Calculated properties

Cd2 In1 Li1 Te4 [I-42m, tetragonal] by DFT-HSE06 => CBM effective mass 0.16 m₀
Ni5InP [P4/mmm] by SevenNet-l3i5 (machine-learned potential) => elastic stiffness coefficient c44 53.46 GPa, νH 0.354, polycrystalline P-wave velocity 5.348 km s⁻¹, aggregate shear-wave velocity VS 2.544 km s⁻¹, Debye temperature (elastic) 367.5 K
ordered Cd₀.₆Hg₀.₄S₀.₈Te₀.₂ [Imm2, orthorhombic] by PET-OMat-S (machine-learned potential) => lowest ω_opt(Γ) (< 0 if imaginary) 16.88 1/cm
In1 O4 Ta1 [P2₁2₁2, orthorhombic] by DFT-PBEsol => E − E(P2/c ordering) 69.16 meV per atom
Co2 Mg3 Y2 [Cmmm, orthorhombic], [100]–[010] shear strain: +3.6% by DFT-HSE06 => average DOS within approximately ±0.2 eV of the Fermi level 0.339 states/eV per atom, E(ε) − E(0) 3.036 meV per atom, shear stress 1.144 GPa
Al5 Co2 Ir2 Pt1 [C2/m, monoclinic] by MS1 (remark: doubtful: it includes the strain energy of another functional's geometry) => heat of formation -0.88 eV per atom
In6 S1 Te2 [C2/m, monoclinic] by vdW-DF-C09 => calculated E_gap 0.00 eV
cubic PbHfO3 [Pm-3m] by DFT-r2SCAN => mean atomic volume 14.0 Å^3/atom [expt.: PbHfO3 (Pbam): volume = 14.10 Å³/atom (100 K, diffraction)]
LiZr4In [Cmmm] by DFT-PBEsol => average DOS within approximately ±0.2 eV of the Fermi level 0.792 states/eV per atom, Hill-averaged shear modulus GH 27.49 GPa, E_Hill 73.25 GPa, νH 0.332, polycrystalline P-wave velocity 4.136 km s⁻¹, aggregate shear-wave velocity VS 2.072 km s⁻¹
RuCoCuAl [P4mm], +3% shear strain between [001] and [110] by DFT-r2SCAN => net spin moment 0.55 μB/atom
Pd1 Si2 Zr2 [Immm, orthorhombic] by PET-OMat-S (machine-learned potential) => heat of formation -0.95 eV per atom
S1 Se2 Te3 Zn6 [Aem2, orthorhombic] by Stillinger-Weber (force field) => aggregate shear-wave velocity VS 2.472 km s⁻¹, Debye temperature (elastic) 281.3 K
CHBr₃ [P6₃, hexagonal], under 3 GPa by PET-OMat-S+D3(BJ) (machine-learned potential) => mean atomic volume 19.9 Å^3/atom
Al1 La1 Zn3 [I4mm, tetragonal], uniaxial [110] strain of +1.6%, laterally clamped by DFT-PBEsol => average DOS within approximately ±0.2 eV of the Fermi level 0.444 states/eV per atom, E(ε) − E(0) 1.598 meV per atom, σ (uniaxial, tension positive) 1.956 GPa
ordered GeS₀.₂₅Se₀.₅Te₀.₂₅ [P4/mmm, tetragonal] by DFT-PBEsol => Hill-averaged shear modulus GH 40.19 GPa, E_Hill 99.62 GPa, elastic stiffness coefficient c11 120.3 GPa, elastic stiffness coefficient c12 61.85 GPa, elastic stiffness coefficient c13 6.25 GPa, elastic stiffness coefficient c33 184.0 GPa
Ca2Au3P [R-3m], on the lattice of Ca2Rh3P by DFT-HSE06 => average DOS within approximately ±0.2 eV of the Fermi level 0.272 states/eV per atom